Calculated properties

Crystal; Symmetry; System; Theory; Remark; Calculated E_gap [eV]; experiment
HgAl₄As₄Se; R3m; -; r2SCAN; -; 1.52; -
HfTiO4; P21/m; on the lattice of HfSnO4; mBJ; -; 3.77; HfTiO4 (orthorhombic, Pbcn): optical gap = 3.42 eV (film, annealed, indirect allowed transition, XPS Hf:Ti 0.38:0.62, optical absorption)
Rb2Ca2SbBi; P4mm; -3% uniaxial strain along [100]; HISS+SOC; -; 1.58; -
Mg₃N₂ (magnesium nitride); R3̄c; -; DD-RSH-CAM; -; 2.52; Mg3N2 (anti-bixbyite, Ia-3): band gap = 2.8 eV
Re-Ag compound ReAg₈; I4/mmm; -; r²SCAN+rVV10; -; 0.00; -
Hf-Rh-In compound Hf₄RhIn; P4/mmm; biaxial ε∥ = -2.4%, (001) plane; PBEsol+DMFT; -; 0.00; -
RbIF₆; R3̄m; -; TM; -; 3.89; -
Hf-Ti-Ru-Al compound Hf₂TiRu₃Al₆; Imm2; -; PBE0; doubtful; 1.25; -
Ge3C; R3m; -; HSE06; -; 0.00; -
YRhC₂ (yttrium rhodium carbide); Amm2; -; HISS; -; 0.00; -
Fe-Co-Sn compound Fe₂CoSn₃; Cmmm; -; HSE06; -; 0.00; -
AlBN₂; P4̄m2; -; r2SCAN; -; 3.63; -
orthorhombic Sb₂Se₃; -; -; PBE0; doubtful: the k-mesh, or the interpolation on it, may be too coarse; 1.86; band gap = 1.2 eV (orthorhombic)
PrHI₂; P6₃/mmc; -; HSE12s; doubtful; 2.96; -
SrMg2AsSb; P3m1; -; r²SCANh; -; 1.76; -
CaCuAl₄Ge₂ (calcium copper aluminum germanide); R3̄m; keeping the CaAuAl₄Ge₂ lattice; optB88-vdW; -; 0.00; -
Ti6Ga2O; P-3m1; -; HISS; -; 0.00; -
wurtz-stannite Cu₂CdSiS₄; -; under 7.5 GPa pressure; r2SCAN; -; 1.78; Cu2CdSiS4 (wurtz-stannite, Pmn21) at ambient pressure: band gap = 2.45 eV (300 K, indirect)
C₂ClNO; P1̄; under 6 GPa pressure; HSE06+D3(BJ); -; 4.25; -
V3Cu; Cmmm; at 10 GPa; r2SCAN; -; 0.00; -
VGeP; P4/nmm; on the lattice of TaGeP; HSE06; -; 0.00; -
NH₄At; Imm2; biaxial ε∥ = +2%, (001) plane; r²SCAN+D3(BJ); -; 3.38; -
LiNbO3-type ZnSnO₃; R3c; -; HSE06; -; 3.14; band gap = 3.4 eV
LaBiO₃ (lanthanum bismuth oxide); R3̄; under 2 GPa pressure; HSE06; -; 3.96; -
In₄SbPBi₂; I4̄; biaxial ε∥ = +3%, (001) plane; r²SCAN+rVV10; -; 0.00; -
ZrSnS₄ (zirconium tin sulfide); I4̄; -; evGW0@PBEsol; -; 2.97; -
Sb₂S₂Te; R3̄m; biaxial ε∥ = +0.75%, (0001) plane; LDA; -; 0.66; -
BaCdOPo; P6₃mc; biaxial ε∥ = +0.75%, (101̄0) plane; HSE06; -; 1.43; -
Zr2Hf2CoIrSi4; C222; -; r2SCAN; -; 0.00; -
Ga₄AlBN₆; R3; -; DD-r²SCANH; -; 4.67; -
TaNb₃Se₂ (tantalum niobium selenide); P4mm; (001) in-plane biaxial strain of +3%, no out-of-plane cell relaxation; rVV10; -; 0.00; -
BaHfN₂ (barium hafnium nitride); I4̄2d; -; r2SCAN; -; 2.66; BaHfN2 (P4/nmm): band gap = 2.17 eV (polycrystal, optical absorption edge)